Simulation summary

Cl8HfZr (P2, monoclinic); DFT-LDA (remark: doubtful); hole effective mass (harmonic mean over directions): 1.380 m_e
InN5Sc4 (I4/m, tetragonal); PET-OMAD-S (machine-learned potential); incompressibility: 197 GPa
NaInF4 (R-3m), (11-20) surface, 3.9 Å film; DFT (PBE); electron affinity (EA): 3.70 eV
KNaNbO6Ta (Pmmm, orthorhombic); revPBE (remark: doubtful); hole effective mass (harmonic mean over directions): 1.602 m_e
Hf4TiC5 (C2/m), (100) surface, 18.6 Å film; DFT (PBEsol); N(E) within ~0.2 eV of E_F: 0.300 states/eV per atom
Ca2FN (R-3m, rhombohedral), (11-20)-oriented surface, slab thickness = 7.1 Å; DFT (PBE); electron affinity (EA): 1.97 eV
TiMo3S4Se4 (Pmm2), neutral Mo vacancy (site 1 of 3), 24-atom cell, from the pure elements; DFT (r2SCAN) (remark: doubtful: it includes the strain energy of another functional's geometry); defect formation energy: 2.82 eV
BiGeSbSe4 (R3m, rhombohedral); DFT-LDA; arithmetic mean of the Voigt and Reuss shear moduli: 31.04 GPa; VRH Young's modulus: 76.63 GPa; elastic stiffness constant C11: 101.9 GPa; elastic stiffness constant C12: 28.23 GPa; elastic stiffness constant C13: 30.53 GPa
α-quartz GeO2 (P3121), (0001) surface, 5.6 Å film; HSE06@PBE; computed minimum vertical band gap: 4.069 eV; vs observed: bulk GeO2 (hexagonal, quartz type, P3121): band gap = 6.6 eV
α-quartz O2Si (P3121, trigonal); PET-MAD-S 1.6 (machine-learned potential); volume per atom: 12.6 Å^3/atom; vs observed: volume = 12.58 Å³/atom (diffraction)
CdMgO6Sn2 (R3, rhombohedral); WC (remark: doubtful: it includes the strain energy of another functional's geometry); formation energy referenced to the R-3 phases of CdSnO3 and MgSnO3: 2.728 meV atom⁻¹
Ru2Rh3CoAl6 (Pmmm), Fe substituting for Rh (8-fold site), 8.33% Fe; DFT (PBE) (remark: doubtful); net spin magnetisation per cell: 1.991 μB